DFT results

Ru-Rh-Ni-Ga compound Ru2RhNi2Ga5 [R-3m], constrained to the Ru2RhNi2Al5 lattice by r2SCAN-L => density of states within about 0.2 eV of the Fermi level 0.405 states/eV per atom
cesium niobium chloride CsNbCl6 [R-3m] by PBEsol (remark: doubtful) => hole mass (harmonic mean over directions) 2.050 m_e
ordered MgS0.5Te0.5 [Cm] by r2SCAN => volume 27.8 Å³/atom
yttrium germanide YGe3 [Cmcm] by HSE12s => theoretical band gap 0.00 eV
Sc3CoIn2 [P4/mmm], at 10 GPa by PBEsol => change in volume -9.008 %
Ta-Ni compound Ta3Ni5 [Cmmm] by PBEsol => density of states within about 0.2 eV of the Fermi level 0.613 states/eV per atom
Ge7S5Se2 [C2/m] by PBEsol (remark: doubtful) => lattice constant a 16.65 Å
Rh-Ni-Al compound Rh2NiAl4 [R-3m] by PET-OMat-S (machine-learned potential) => volume 14.4 Å³/atom
Ni-Ag-Al compound NiAgAl2 [Fm-3m] by GAM => volume 14.3 Å³/atom
Rb3KIn4Bi4H4 [R3m] by HSE06 => theoretical band gap 0.43 eV
CoPt4Fe3 [I4/mmm] by EAM (force field) (remark: not the ground state) => volume 12.8 Å³/atom
Cu-Au-Sn compound Cu5Au5Sn2 [P2], at 10 GPa by HSEsol => volume 14.6 Å³/atom
neptunium gold germanide NpAu2Ge2 [I4/mmm] by PBEsol (remark: not the ground state) => lowest optical phonon at the zone centre (negative if imaginary) 37.70 cm⁻¹
lutetium copper oxide LuCuO2 [R-3m] by PBEsol (remark: doubtful) => hole mass (harmonic mean over directions) 1.383 m_e
Mo-Al compound MoAl8 [I4/mmm] by PBEsol (remark: without LO-TO splitting) => highest zone-center phonon 331 cm-1
copper zinc titanium selenide Cu2ZnTiSe4 [I-42m] by SevenNet-0 (machine-learned potential) (remark: without LO-TO splitting) => highest zone-center phonon 290 cm-1
yttrium scandium nitride YScN2 [C2/m] by WC (remark: doubtful: it includes the strain energy of another functional's geometry) => formation energy -2.17 eV/atom
Pb2Bi2S3Po2 [P-3m1] by HSE06 => theoretical smallest direct gap 0.621 eV, hole mass (harmonic mean over directions) 0.141 m_e
Cs2KMoBrCl5 [I4mm] by HSE06 => largest spin moment on one atom 2.540 μB
Mo-Ir-Rh-Co compound Mo4IrRhCo2 [P4/mmm] by PBEsol => elastic constant C33 485.8 GPa, elastic constant C44 192.5 GPa, Poisson's ratio (Hill average) 0.285, longitudinal speed of sound in a polycrystal 6.370 km/s, transverse speed of sound in a polycrystal 3.490 km/s, elastic Debye temperature 486.6 K
mercury oxide HgO [P3221] by r2SCAN+rVV10 => bulk modulus 48 GPa [experimental value: HgO (Pnma): bulk modulus 44 GPa (powder, high-pressure X-ray diffraction)]
B8 MgTe, +3% biaxial strain parallel to (0001) by TPSS => hole mass (harmonic mean over directions) 0.283 m_e, energy relative to the unstrained cell 14.33 meV/atom, mean in-plane stress, positive in tension 2.754 GPa
CSe2 [Cmce], at 3 GPa by HSE06 => theoretical band gap 1.84 eV
lithium manganese chloride Li2MnCl4 [I-4] by HSE06 => volume 24.7 Å³/atom